{"compound": "GaAlTe2", "space_group": "Cm, no. 8", "method": "r2SCAN+rVV10", "formation energy [eV per atom]": -0.43}
{"compound": "CsFeS2", "space_group": "I-4m2, no. 119", "method": "PBE", "volume [Å³ per atom]": 25.8, "observed": "CsFeS2 (Immm): volume 28.79 Å³/atom (diffraction)"}